PBEsol, at 300 K with vibrations predicts that Ti$_{15}$Mn$_8$Co$_8$Ga (space group No. 216) has a volume at 300 K with vibrations by PBEsol of 12.60 Å³ per atom. PBEsol, at 300 K with vibrations gives CrB2 (space group R-3m) a volume at 300 K with vibrations by PBEsol of 7.75 Å³ per atom. When CrB2 (P6/mmm) is measured, the volume is 7.82 Å³/atom (diffraction).